Computed values

With PBE+D3, we obtain for cesium silver bismuth bromide double perovskite a cell volume per atom of 36 Å³/atom.
With PBE+D3, we obtain for alpha-Mg3Bi2 [P-3m1] a rigidity modulus μ of the isotropic aggregate of 18.0 GPa, an E_iso of 47.2 GPa, an isotropic Poisson's ratio of 0.310, a stiffness matrix element C11 of 66.3 GPa, a stiffness matrix element C12 of 36.1 GPa and a stiffness matrix element C13 of 23.0 GPa. In experiments on it, the shear modulus is 13.4 GPa (resonant ultrasound spectroscopy) and the Young's modulus is 36 GPa (by resonant ultrasound spectroscopy).
Calculations on ErPt2 [Fd-3m, No. 227] with vdW-DF2 yield a cell volume per atom of 20 Å³/atom. In the lab, ErPt2 (Fd-3m) shows a volume of 18.11 Å³/atom (diffraction).
With optB86b-vdW, we obtain for L21 Ni2VGa an a of 5.762 Å. When it is measured, a = 5.806 Å (diffraction).
With LAK, we obtain for wüstite (iron(II) oxide) a formation enthalpy of -1.3 eV/atom. Experiment gives FeO (Fm-3m) a formation enthalpy of -63.7 kcal/mol (wustite, 298 K).
With r2SCAN0, we obtain for rock-salt EuS [Fm-3m] a magnetic moment per atom of 3.5 μ_B/atom. In experiments on EuS (Fm-3m), the saturation moment per atom is 3.45 μB.
Calculations on silver niobate [Pbcm, No. 57] with revPBE yield an a of 5.737 Å, a unit cell dimension b of 5.793 Å and a c-axis length of 15.698 Å. When it is measured, a = 5.547, b = 5.604, c = 15.642 Å (polycrystal, 295 K, on the paper's own axes).
With HSE06, we obtain for alpha-MnS [Fm-3m] (on the r2SCAN structure) a calculated min. direct gap of 3.46 eV.
Calculations on orthorhombic barium carbonate [Pnma, No. 62] with optB88-vdW yield a calculated bandgap of 4.4 eV.
With PBE, we obtain for SrBi2Nb2O9 [Cmc21] (remark: the highest polar mode's) a TO phonon frequency at Γ of 843 1/cm.
With optB88-vdW, we obtain for α-ferric oxide [R-3c, No. 167] an a of 4.990 Å and a c-axis length of 13.789 Å. In the lab, Fe2O3 (R-3c) shows a = 5.04, c = 13.76 Å (hematite).
With OFR2, we obtain for L21 Rh2MnGe a formation enthalpy of -0.5 eV/atom.
With BEEF-vdW, we obtain for C15 GdAl2 an a of 7.917 Å. Experiment gives it a = 7.9 Å (powder).
With revPBE+D3, we obtain for GdN [Fm-3m] a spin magnetic moment of Gd of 6.86 μ_B. In experiments on GdN (Fm-3m), the ordered moment is 7 μB (film, 79.4 nm, for Gd, SQUID saturation magnetisation).
Calculations on BaSm2ZnO5 [Pnma, No. 62] with RPBE yield an ε_s of 33. In experiments on BaSm2ZnO5 (Pnma), the static permittivity is 18.5 (ceramic, microwave frequency (GHz)).
Calculations on yttrium disilicide [P6/mmm, No. 191] with PBE+D3 yield a cell volume per atom of 18 Å³/atom. In experiments on YSi2 (P6/mmm), the volume is 17.71 Å³/atom (diffraction).
Calculations on sodium lutetium sulfide [R-3m, No. 166] with r2SCAN+D3 yield an a of 3.863 Å and a c-axis length of 19.610 Å. Experimentally, NaLuS2 (R-3m) has a = 3.887, c = 19.706 Å (diffraction).
With r²SCAN, we obtain for dwornikite (NiSO4·H2O) a calculated bandgap of 3.2 eV.
With BLYP, we obtain for Na3WO4Cl [P4/nmm] a formation enthalpy of -2.3 eV/atom.
With HISS, we obtain for wurtzite CdS [P63mc] (on the r2SCAN+rVV10 structure) a calculated bandgap of 2.7 eV. As measured, CdS (P63mc) has a band gap of 2.4 eV (295 K).
Calculations on MnWO4 [P2/c] with vdW-DF-cx yield a stiffness matrix element C33 of 270 GPa, a stiffness matrix element C44 of 69.0 GPa and a stiffness matrix element C66 of 46.1 GPa.
Calculations on rock-salt manganese(II) oxide with revPBE yield a highest Γ-point phonon frequency including LO-TO splitting of 427 1/cm and a LO(Γ) frequency of 427 1/cm. Experiment gives it a zone-centre LO phonon of 550 cm⁻¹ (rocksalt, 298 K, IR reflectance).
Calculations on pyrite iron disulfide [Pa-3, No. 205] with vdW-DF3-opt2 yield an a of 5.380 Å. As measured, FeS2 (Pa-3) has a = 5.42 Å (C2 (pyrite type), diffraction).
With PBEsol, Reuss's bound at 300 K, on the crystal relaxed again in that, we obtain for Zr2InC MAX phase a compression modulus of 124 GPa. In experiments on Zr2InC (P63/mmc), the bulk modulus is 127 GPa (211 MAX phase, hexagonal, powder, high-pressure XRD in DAC).
Calculations on inverse Heusler Fe2CoSi [F-43m, No. 216] with r2SCAN+rVV10 yield a spin magnetic moment of Fe of 2.81 μ_B and a spin magnetic moment of Co of 1.19 μ_B.
Calculations on β-Ga2Se3 [Cc] with r2SCAN+rVV10 yield a cell volume per atom of 25 Å³/atom. Measurements on it find a volume of 24.56 Å³/atom (diffraction).
Calculations on Cu6Sn5 [C2/c] with r²SCAN yield a stiffness matrix element C33 of 146 GPa, a stiffness matrix element C44 of 37.1 GPa and a stiffness matrix element C66 of 41.4 GPa.
Calculations on BaLa2In2S7 [Pbam, No. 55] with optB86b-vdW yield a cell volume per atom of 24 Å³/atom.
With PBEsol, we obtain for B2 thallium chloride a high-frequency dielectric constant ε_∞ of 5.84. Measurements on TlCl (Pm-3m) find an electronic permittivity of 5.1 (table mostly at 300 K).
With vdW-DF3-opt2, we obtain for δ-cesium lead iodide a calculated bandgap of 2.4 eV.
With HSE06+D3, we obtain for niobium pentabromide [P-1, No. 2] a calculated bandgap of 2.4 eV. When NbBr5 (phase not stated) is measured, the band gap is 2.0 eV.
With PBE+D3, we obtain for perovskite potassium nickel trifluoride an a of 4.029 Å. Experimentally, it has a = 4.018 Å (cubic perovskite).